Computed values

Within DFT-PBEsol, Rb2TeBr6 (#87) is found to have a volume per atom of 34 A^3/atom.
Within DFT-PBEsol, AgCu2Al (Pmmn) is found to have a volume per atom of 13 A^3/atom.
MnGa2O4 (Fd-3m) was studied in DFT-r2SCAN (remark: not the ground state), where its volume per atom equals 11 A^3/atom.
Within DFT-r2SCAN, Cu2HgGeTe2S2 (#42) is found to have a volume per atom of 24 A^3/atom.
ZrTiCoGe (#26) was studied in DFT-r2SCAN, where its volume per atom equals 16 A^3/atom.
Within DFT-r2SCAN, RbNaCuP (P21/m) is found to have a volume per atom of 26 A^3/atom.
VHfTaO6 (#102) was studied in CHGNet 0.3.0 (machine-learned potential), where its volume per atom equals 12 A^3/atom.
Within DFT-r2SCAN, LiTl2GaF6 (#164) is found to have a volume per atom of 15 A^3/atom.
Within SevenNet-l3i5 (machine-learned potential), Sr2SbAsO6 (#12) is found to have a volume per atom of 14 A^3/atom.
Ca2Ag8BiSb (P-4m2) was studied in DFT-r2SCAN, where its volume per atom equals 21 A^3/atom.
Within DFT-PBEsol, Cu2InAlS3Se (#1) is found to have a volume per atom of 20 A^3/atom.
Na3LiC4N4 (#6) was studied in DFT-PBEsol, where its volume per atom equals 24 A^3/atom.
Within HSE06+D3, In3GaTe2Se2 (#6) (remark: doubtful: the cell may not be fully relaxed) is found to have a volume per atom of 33 A^3/atom.
LaCuHf2N4 (#63) was studied in r2SCAN+SOC, where its volume per atom equals 13 A^3/atom.
Within DFT-r2SCAN, CaRh2GaSi (P4/nmm) is found to have a volume per atom of 17 A^3/atom.
Pt2AgGe (#12) was studied in DFT-HSE06, where its volume per atom equals 16 A^3/atom.
Within MACE-MPA-0 (machine-learned potential), MnCo2Ni4Pt (#42) is found to have a volume per atom of 12 A^3/atom.
Sb2SSe2 (#12) was studied in rev-vdW-DF2, where its volume per atom equals 26 A^3/atom.
Y5Sc3C2N2S4 (#8) was studied in PET-OMat-S (machine-learned potential), where its volume per atom equals 17 A^3/atom.
Within PET-OMat-S (machine-learned potential), LaZrNi2Ge2 (#164) is found to have a volume per atom of 19 A^3/atom.
NbZn (#129) was studied in HSE03, where its volume per atom equals 17 A^3/atom.
Within MACE-MPA-0 (machine-learned potential), SrIrO3 (P63mc) is found to have a volume per atom of 14 A^3/atom.
inverse perovskite Sr3GeO (#62) was studied in DFT-r2SCAN, where its volume per atom equals 26 A^3/atom. Experimentally, it has a volume of 25.73 Å³/atom (diffraction).
Sc6TeS4 (C2/m) was studied in DFT-r2SCAN, where its volume per atom equals 20 A^3/atom.
Within DFT-r2SCAN, WMo2CrC4 (#44) is found to have a volume per atom of 10 A^3/atom.
Within DFT-HSE06, MgZn5STe5 (#6) is found to have a volume per atom of 28 A^3/atom.
Ta4V4Fe3Co (#125) was studied in r2SCAN+rVV10, where its volume per atom equals 14 A^3/atom.
Within DFT-PBEsol, VFe8 (#139) (remark: doubtful) is found to have a volume per atom of 11 A^3/atom.
Ag2Cu7 (#139) was studied in MEAM (force field) (remark: doubtful: it relaxed to a cell whose proportions differ from the given one's by over 8%), where its volume per atom equals 13 A^3/atom.
LuCuCoAsP (C2221) was studied in DFT-r2SCAN, where its volume per atom equals 15 A^3/atom.
Ti3Ni2Zn (#123) was studied in DFT-PBEsol, where its volume per atom equals 14 A^3/atom.
Within SOGGA11, BeMg2ZnS4 (#5) is found to have a volume per atom of 20 A^3/atom.